Calculated properties

hexagonal Co2AlCu (P-6m2), in the unit cell of Co2NiCu
functional: GGA-PBE
calculated bandgap energy: 0.00 eV

orthorhombic MnFe2Ni9 (Cmmm), under biaxial strain of +0.8% in the (001) plane
functional: BLYP
density of states within about 0.4 eV of the Fermi energy: 0.765 states/eV per atom
DOS spin polarization near EF: -40.34 %
highest spin moment of any atom: 3.144 μ_B

delafossite InAgO2 (R-3m), in the unit cell of LuAgO2
functional: r2SCAN meta-GGA
CBM effective mass: 0.31 m0

monoclinic AuCu3Sn4 (C2/m)
functional: PET-MAD-S 1.6 (machine-learned potential)
heat of formation: -0.02 eV per atom

monoclinic ordered Sc0.4In0.2Al0.4N (C2/m), (010)-plane biaxial strain: +1%, cell clamped out of plane
functional: GGA-PBEsol
harmonic average of the effective mass of holes over crystal directions: 0.588 m0
strain energy per atom: 3.026 meV per atom
avg. in-plane stress (+ = tension): 4.905 GPa

InN (F-43m)
functional: GFN1-xTB (tight binding)
V/N: 17.4 Å³ per atom
experiment: InN (P63mc): volume = 15.39 Å³/atom (diffraction)

AlN (Fm-3m), +1% uniaxial strain along [111]
functional: GGA-PBEsol
frequency of the lowest Γ-point optical mode (negative values denote imaginary frequencies): 452.6 cm⁻¹

BN (P-6m2)
functional: rev-vdW-DF2
calculated Eg^dir: 4.446 eV
experiment: BN (hexagonal (layered), P63/mmc): smallest direct gap = 6.42 eV (film, 300 K, photocurrent excitation spectroscopy)

HfSiO4 (P-4m2)
functional: SevenNet-l3i5 (machine-learned potential)
V/N: 10.3 Å³ per atom
experiment: HfSiO4 (I41/amd): volume = 10.73 Å³/atom (diffraction)

hexagonal AlB2N3 (P6_3mc), under biaxial strain of -0.5% in the (0001) plane
functional: GGA-PBEsol
strain energy per atom: 0.840 meV per atom
avg. in-plane stress (+ = tension): -3.516 GPa

double perovskite MgLa2TiO6
functional: GGA-PBE
lattice parameter a: 5.586 angstrom
b: 5.659 angstrom
lattice parameter c: 9.688 angstrom
calculated density: 5.913 g/cc
mean nearest-neighbor separation: 2.077 angstrom
interaxial angle β in the conventional cell: 125.1 degrees
experiment: a = 5.564 Å (powder XRD, on the paper's own axes)

tetragonal NaAgHgO2 (I4mm)
functional: MACE-MPA-0 (machine-learned potential)
heat of formation: -0.68 eV per atom

tetragonal HfMoN2 (P4/mmm)
functional: WC
remark: doubtful: it includes the strain energy of another functional's geometry
heat of formation: -1.06 eV per atom

Hf2Ti3N5 (Immm), +1.6% biaxial strain in the (001) plane
functional: GGA-PBEsol
density of states within about 0.2 eV of the Fermi energy: 0.390 states/eV per atom
strain energy per atom: 8.934 meV per atom
avg. in-plane stress (+ = tension): 8.521 GPa

tetragonal lanthanum lutetium oxide (I4/mcm)
functional: GGA-PBE
remark: doubtful
harmonic average of the effective mass of holes over crystal directions: 0.808 m0

Zr4NbN5 (I4/mmm)
functional: GGA-PBEsol
V/N: 11.5 Å³ per atom

tetragonal Sr2Hf2O5Te (I422), at 6 GPa
functional: r2SCAN meta-GGA
ΔV/V: -4.753 %

tetragonal W2NiAl5 (P4/mmm)
functional: GGA-PBEsol
net magnetic moment μ: 0.02 μB/atom

tetragonal PbSi2N4 (I-42d)
functional: MACE-MPA-0 (machine-learned potential)
V/N: 12.2 Å³ per atom

LiBiHfTiO6 (F-43m), at 3 GPa
functional: r2SCAN meta-GGA
lattice parameter a: 7.877 angstrom
calculated density: 7.316 g/cc
mean nearest-neighbor separation: 2.102 angstrom
shortest Hf–X distance (X in the first shell): 2.019 angstrom
first-shell Hf bond distance (max.): 2.019 angstrom
ΔV/V: -1.516 %

orthorhombic Cd2ZnTe3 (Cmc2_1), (010)-plane biaxial strain: +2%, cell clamped out of plane
functional: GGA-PBEsol
CBM effective mass: 0.06 m0

tetragonal Sr2CuO4 (I4/mmm), +3% uniaxial deformation along [001], cell otherwise fixed
functional: vdW-DF
remark: doubtful
density of states within about 0.2 eV of the Fermi energy: 0.642 states/eV per atom

monoclinic AlGa5N6 (Cm)
functional: GGA-PBE
CBM effective mass: 0.18 m0

hexagonal KMnAs3O9 (P-6c2)
functional: PBE+U
V/N: 16.6 Å³ per atom